{"formula": "chalcopyrite ZnGeAs2", "sg": "I-42d", "xc": "PBEsol", "V/N [A^3/atom]": 22.4, "measured": "volume 22.40 Å³/atom (diffraction)"}